GGA-PBEsol predicts that Cr1 P1 Pt6 [P4/mmm, #123] has a volume of 14.6 Å³ per atom.

HSE gives Heusler TiFe2Sn [Fm-3m] a volume of 13.3 Å³ per atom. Measurements on it find a volume of 14.01 Å³/atom (diffraction).

rev-vdW-DF2 gives Pt2 S3 Se3 Ta1 [Cm, #8] (+3.6% biaxial strain in the (100) plane) a volume of 21.0 Å³ per atom.

r²SCAN predicts that Ga2 N5 Sc3 [C2/m, #12] (+2% biaxial strain in the (010) plane) has a volume of 11.0 Å³ per atom.

PET-OMat-S (machine-learned potential) predicts that Ir2 Mo3 Nb4 [P3̄m1, #164] has a volume of 16.6 Å³ per atom.

HISS gives W2MoCo3 [Pmm2] a volume of 12.7 Å³ per atom.

r²SCAN gives MgFePdPt [Pmm2] a volume of 14.7 Å³ per atom.

r2SCAN+D3(BJ) predicts that Bi2 S1 Sc4 Se1 [I4̄m2, #119] has a volume of 22.8 Å³ per atom.

HSE gives Ni1 Pd1 Pt2 Zr4 [Pm, #6] (-0.8% biaxial strain in the (001) plane) a volume of 18.3 Å³ per atom.

MACE-MPA-0 (machine-learned potential) predicts that Sr3Pt [P6322] has a volume of 42.8 Å³ per atom.

r²SCAN gives Ba1 Rb2 S4 Zn2 [C2/m, #12] a volume of 29.1 Å³ per atom.

PBEsol+D3(BJ) gives S2 Se2 Sn1 Zn3 [Cmm2, #35] (remark: doubtful: it relaxed to a cell whose proportions differ from the given one's by over 8%) a volume of 21.5 Å³ per atom.

GGA-PBEsol predicts that YB6 [Pm-3m] (-2% biaxial strain in the (110) plane) has a volume of 9.5 Å³ per atom.

SOGGA predicts that Al5 As2 N3 [I4/mmm, #139] has a volume of 12.9 Å³ per atom.

SevenNet-0 (machine-learned potential) gives WRu5Si4 [P4/mmm] a volume of 13.3 Å³ per atom.

GGA-PBEsol predicts that Ga7 P5 Sb2 [R3m, #160] (+1.5% biaxial strain in the (10-10) plane) has a volume of 22.8 Å³ per atom.

HSE06+D3 gives Pd1 S6 Zr2 [P1̄, #2] a volume of 21.1 Å³ per atom.

GGA-PBEsol gives Mo5 Ni4 [I4/mmm, #139] (-1% uniaxial strain along [110]) a volume of 13.1 Å³ per atom.

rVV10 predicts that C4Se6 [P21/c] has a volume of 22.3 Å³ per atom.

r²SCAN predicts that Ni2 Sb1 Sn1 [P6̄m2, #187] (+1.5% biaxial strain in the (11-20) plane) has a volume of 17.2 Å³ per atom.

rev-vdW-DF2 gives Mn2GeI6 [P-31m] a volume of 33.8 Å³ per atom.

PET-OMat-S (machine-learned potential) predicts that Mg1 Pb2 Se4 Zn1 [I4̄, #82] has a volume of 32.2 Å³ per atom.

GGA-PBEsol predicts that Cu1 Ni1 Rh4 [P3m1, #156] (-0.8% uniaxial strain along [0001]) has a volume of 12.8 Å³ per atom.

GAM gives chalcopyrite ZnGeP₂ (-0.5% biaxial strain in the (110) plane) a volume of 20.3 Å³ per atom. In experiments on unstrained ZnGeP2 (I-42d), the volume is 20.05 Å³/atom (diffraction).